## CsCuI2 (P4/nmm)
DFT-HSE06 results
atomic volume: 39.7 A^3/atom

## TiCu2 (P4/nmm)
r2SCAN+rVV10 results
atomic volume: 13.2 A^3/atom

## CdPbGeO4 (Pmc21)
DFT-r2SCAN results
atomic volume: 14.0 A^3/atom

## Al3PtMoTi (No. 38)
OFR2 results
atomic volume: 14.9 A^3/atom

## Pb5S4Se (R3m)
DFT (LDA) results
atomic volume: 26.9 A^3/atom

## ScYC (No. 10), +1.6% uniaxial strain along [010]
DFT-PBEsol results
atomic volume: 20.0 A^3/atom

## ZnCdGa4O8 (C2/m)
r2SCAN+D4 results
atomic volume: 10.7 A^3/atom

## TiS (No. 194)
vdW-DF-cx results
atomic volume: 14.6 A^3/atom
experimental value: volume 15.18 Å³/atom (diffraction)

## PbGe (P3m1)
BLYP results
atomic volume: 34.6 A^3/atom

## CaKBN2 (No. 119)
DFT-HSE06 results
atomic volume: 20.7 A^3/atom

## HgTa3 (No. 223)
SevenNet-l3i5 (machine-learned potential) results
atomic volume: 18.7 A^3/atom

## Ir2Y2Mg (No. 71), at 1.5 GPa
DFT-HSE06 results
atomic volume: 20.5 A^3/atom

## In5P2As2Sb (Cm), +1.6% uniaxial strain along [100]
HISS+SOC results
atomic volume: 28.1 A^3/atom

## BiNa2Cs (No. 166)
DFT-PBEsol results
atomic volume: 39.1 A^3/atom

## Sc2GeSe (No. 166)
r2SCAN-L results
atomic volume: 20.9 A^3/atom

## ScAcAgKSe4 (No. 10)
DFT-HSE06 results
atomic volume: 27.6 A^3/atom